First-principles data

Crystal; Space group; Theory; Cell volume per atom [Å³/atom]; experiment
Ti2Br4ICl; Pm; optPBE-vdW; 30.4; -
VMnFeAl; F-43m; GGA-PBEsol; 11.5; -
NbCo2Al3; P4/mmm; SevenNet-l3i5 (machine-learned potential); 13.1; -
PdAuBi4; P21/c; MACE-MPA-0 (machine-learned potential); 27.7; -
K2SrZn2SeS3; Cm; GGA-PBEsol; 25.2; -
MgAu4Zn2Al; R-3m; r²SCAN; 16.1; -
Ga2S2Se; I41md; GGA-PBEsol; 24.7; -
Sr8Si3GeO16; P1; GGA-PBEsol; 14.0; -
Cu4Cd2SnSiS2Se6; Cm; r²SCAN; 22.6; -
Sn6Se5; C2/m; PET-OMAD-S (machine-learned potential); 26.1; -
Rb2PdSe2; Immm; SevenNet-l3i5+D3(BJ) (machine-learned potential); 28.9; -
IrGe2; Fm-3m; PET-OMAD-S (machine-learned potential); 17.1; -
AuCuGe4P4; P2/c; PET-OMAD-S (machine-learned potential); 18.0; -
WCo2Al; P4/mmm; EAM (force field); 13.8; -
CsBH4; F-43m; r²SCAN+rVV10; 15.9; -
TiMnAl2; P4/mmm; r²SCAN; 15.1; -
Zn6Cd2SeTe7; Pmm2; Stillinger-Weber (force field); 28.9; -
Pd3Ag8; C2/m; r²SCAN; 16.6; -
Y5RhPd4; P4/mmm; r²SCAN; 21.1; -
TaTe4I; P-1; r²SCAN+D3(BJ); 32.4; -
HfTiGe2O8; Imm2; BEEF-vdW; 10.8; -
MnNi3Zn2; P-3m1; r²SCAN; 11.8; -
BeCu3Se2Te2; C2; PET-MAD-S 1.6 (machine-learned potential); 21.8; -
Sc3CoIn; P63/mmc; PET-OMat-S (machine-learned potential); 21.3; -
Rh5Pt; P4/mmm; GGA-PBEsol; 13.9; -
SnPtO4; Cmmm; HSE; 11.4; -
TaPt; Pmma; r²SCAN+rVV10; 16.0; -
Mn2Co4AlSi; C2/m; HSE; 11.4; -
RbLiSe; P4/nmm; GGA-PBEsol; 25.8; -
chalcopyrite GaAlAs2; I-42d; GGA-PBEsol; 22.8; -
Co12CuPd3; P-6m2; PET-OMat-S (machine-learned potential); 11.9; -
MoNi4; I4/m; GGA-PBEsol; 11.2; volume = 11.66 Å³/atom (diffraction)